Simulation summary

Calculations on NbTa$_3$Si$_4$ (Pmmm) with PBE yield a volume per atom of 15.8 A^3/atom.
Calculations on CdMnTe$_2$ (Cm) (uniaxially strained by +3% along [100], zero transverse strain) with PBE+U yield a computed energy band gap of 1.37 eV. As measured, unstrained CdMnTe2 (alloy, F-43m) has a band gap of 2.1 eV (293 K, optical absorption edge).
With PBEsol, we obtain for HfZrO$_4$ (P$\bar{4}$m2) ((001)-plane biaxial strain: +2%) (remark: without LO-TO splitting) a highest Γ-point phonon frequency of 640 1/cm.
With PBEsol, we obtain for Th$_2$Cu (I4/mcm) (remark: without LO-TO splitting) a highest Γ-point phonon frequency of 146 1/cm.
With PBE, we obtain for Zn$_2$GeSiN$_4$ (P2$_1$) a volume per atom of 11.2 A^3/atom.
With PBEsol, we obtain for rock-salt MgSe (Fm-3m) a crystal density of 4.243 g/cm^3, a mean nearest-neighbour distance of 2.724 Å, a cell parameter a of 5.448 Å and an average distance from the Mg site to its 2 nearest neighbors of 2.724 Å. In experiments on it, the density is 4.21 g/cm³ (rock salt) and a = 5.451 Å (NaCl type).
With PBE, we obtain for Zr$_2$NiP (P2$_1$/m) ((001)-plane biaxial strain: +2.4%) a cell parameter a of 5.389 Å, a b-axis length of 3.735 Å, a lattice constant c of 7.367 Å, a crystal density of 6.545 g/cm^3, a mean nearest-neighbour distance of 2.525 Å and a smallest first-neighbour distance of zirconium of 2.677 Å. As measured, Zr2NiP (P21/m) has a = 5.264, b = 3.676, c = 7.293 Å (experimental cell quoted from ICSD 84826, on the paper's own axes).
Calculations on Cs$_3$Bi (Fm$\bar{3}$m) (at a pressure of 2 GPa) with PBE+D3 yield a computed energy band gap of 1.18 eV. As measured, Cs3Bi (phase not stated) at ambient pressure has a band gap of 0.55 eV.
Calculations on CuAlSiO$_4$ (I2$_1$2$_1$2$_1$) (at a pressure of 3 GPa) with HSE03 yield a computed min. direct gap of 2.676 eV.
Calculations on CaF$_2$ (Pnnm) with PBEsol (remark: without LO-TO splitting) yield a highest Γ-point phonon frequency of 427 1/cm. In the lab, CaF2 (fluorite, Fm-3m) shows a highest zone-centre phonon of 323 cm⁻¹ (single crystal, 300 K, Raman spectroscopy).
With PBEsol, we obtain for TiO$_2$ (Pnma) a crystal density of 2.664 g/cm^3, a mean nearest-neighbour distance of 1.827 Å, a cell parameter a of 5.935 Å, a b-axis length of 3.731 Å, a lattice constant c of 8.991 Å and a minimum distance from Ti to any other atom of 1.774 Å. In the lab, TiO2 (α) shows a density of 4.14 g/cm³.
Calculations on β-quartz SiO$_2$ (uniaxially strained by +3% along [0001], zero transverse strain) with PBEsol yield an energy difference ΔE with respect to the unstrained lattice of 7.106 meV per atom and a uniaxial stress (tension positive) of 5.653 GPa.
With PBE, we obtain for Cs$_2$IBr (P4/mmm) a cell parameter a of 4.531 Å, a lattice constant c of 9.080 Å, a crystal density of 4.210 g/cm^3 and a mean nearest-neighbour distance of 3.896 Å.
With PBEsol, we obtain for Cs$_2$LiInCl$_6$ (P4/mmm) (ε_[110] = +1.2%, uniaxial) a cell parameter a of 5.166 Å, a lattice constant c of 10.54 Å, a crystal density of 3.543 g/cm^3, a mean nearest-neighbour distance of 2.697 Å, a smallest first-neighbour distance of cesium of 3.424 Å and a maximum first-shell bond length around cesium of 3.424 Å.
With HSE06, we obtain for InGa$_3$Al$_2$P$_2$As$_4$ (P1) (P1 ordering, 36% unlike pairs) a computed energy band gap of 1.94 eV.
With PBEsol, we obtain for GeSb$_2$Se$_4$ (R$\bar{3}$m) ((0001)-plane biaxial strain: -0.75%) a lattice strain Δd/d$_0$ of the (0001) planes of 1.242 %.
Calculations on CrS$_2$ (I$\bar{4}$2d) with LDA yield a DOS within ~0.2 eV of E$_F$ of 0.460 states/eV per atom, a spin polarization near E$_F$ of 70.23 %, a largest local magnetic moment (spin contribution) of 2.195 μ_B and an energy difference ΔE with respect to the octahedral 1T phase of 315.4 meV per atom.
Calculations on GaF3 (R-3c) with HSE06@PBE yield a computed energy band gap of 6.86 eV. Measurements on it find a band gap of 9.8 eV.
With PET-OMAD-S+D3(BJ) (machine-learned potential), we obtain for Mg6SnS4Te3 (Immm) (-0.5% biaxial strain in the (001) plane) a volume per atom of 20.9 A^3/atom.
With GFN1-xTB (tight binding), we obtain for NbMo3S8 (Imm2) (+2.4% biaxial strain in the (010) plane) a DOS within ~0.4 eV of E$_F$ of 0.330 states/eV per atom, an energy difference ΔE with respect to the unstrained lattice of 10.87 meV per atom and an average in-plane stress (tensile positive) of 3.845 GPa.
Calculations on Sr2TiTaO6 (P4/mmm) with PBE+U yield a computed energy band gap of 0.00 eV.
With PBEsol, we obtain for MnAg (Pm$\bar{3}$m) (remark: not the ground state) a bulk modulus B$_0$ of 107 GPa.
Calculations on a 2D sheet of Ge$_2$Sb$_2$S$_5$ with r2SCAN yield an ionization potential of 5.54 eV.
Calculations on NiSe (P4$_2$/mmc) with PBEsol yield a volume per atom of 18.2 A^3/atom. Experiment gives NiSe (P63/mmc) a volume of 15.55 Å³/atom (diffraction).